{"compound": "(101̄1)-oriented hexagonal GST124 surface", "space_group": "R3̄m, no. 166", "system": "thickness t = 11.2 Å", "method": "PBE", "near-Fermi-level density of states (DOS, window half-width ≈ 0.2 eV) [states/eV per atom]": 0.401}
{"compound": "Li₃Ga₂", "space_group": "R3̄m, no. 166", "method": "PBE", "near-Fermi-level density of states (DOS, window half-width ≈ 0.2 eV) [states/eV per atom]": 0.188}
{"compound": "(010)-oriented Cd₂ZnSeTe₂ surface", "space_group": "Imm2, no. 44", "system": "thickness t = 6.5 Å", "method": "SevenNet-0 (machine-learned potential)", "γ_surf [J/m²]": 0.23}
{"compound": "RuCuAl4", "space_group": "I422", "system": "(100) surface, 12.0 Å film", "method": "LDA", "computed VBM–CBM gap [eV]": 0.00}
{"compound": "Ge3N4", "space_group": "P31c", "system": "neutral Ge vacancy (site 1 of 2), 28-atom cell", "method": "SCAN", "net spin magnetic moment per cell [μB]": 4, "largest on-site spin moment [μB]": 0.655}
{"compound": "HfTaNbC₃", "space_group": "Imm2, no. 44", "system": "neutral Hf_Ta defect, 30 atoms per supercell, pure elements as reference", "method": "r2SCAN", "formation energy [eV]": -0.91}
{"compound": "(001)-oriented NiFe surface", "space_group": "P2/m, no. 10", "system": "thickness t = 14.4 Å", "method": "CHGNet 0.3.0 (machine-learned potential)", "γ_surf [J/m²]": 1.09}
{"compound": "(112̄0)-oriented Ge₃SSeTe surface", "space_group": "P3m1, no. 156", "system": "thickness t = 4.0 Å", "method": "HSE06", "computed VBM–CBM gap [eV]": 1.49}
{"compound": "Al₄AsP₃", "space_group": "P4̄3m, no. 215", "method": "PET-MAD-S 1.6+D3(BJ) (machine-learned potential)", "B_0 [GPa]": 79}
{"compound": "(110)-oriented PtInGa surface", "space_group": "F4̄3m, no. 216", "system": "thickness t = 8.8 Å", "method": "PBE", "remark": "doubtful", "near-Fermi-level density of states (DOS, window half-width ≈ 0.2 eV) [states/eV per atom]": 0.431}
{"compound": "ZrTiO4", "space_group": "I-4m2", "lab value": "ZrTiO4 (alloy, Pbcn): formation enthalpy -2024 kJ/mol (298 K, oxide-melt solution calorimetry)", "method": "LDA", "heat of formation [eV/atom]": -3.60}
{"compound": "(112̄0)-oriented Ga₃As₂Sb surface", "space_group": "P3m1, no. 156", "system": "thickness t = 8.2 Å", "method": "PBEsol", "electron affinity (EA) [eV]": 4.03}